According to r2SCAN+U, Mn3Ti3O8 in P2221 has an average volume per atom of 11.6 Å^3/atom. According to r2SCAN+U+rVV10, iron(II) fluoride in P-3m1, trigonal has an average volume per atom of 11.9 Å^3/atom. As measured, FeF2 (P42/mnm) has a volume of 12.16 Å³/atom (diffraction).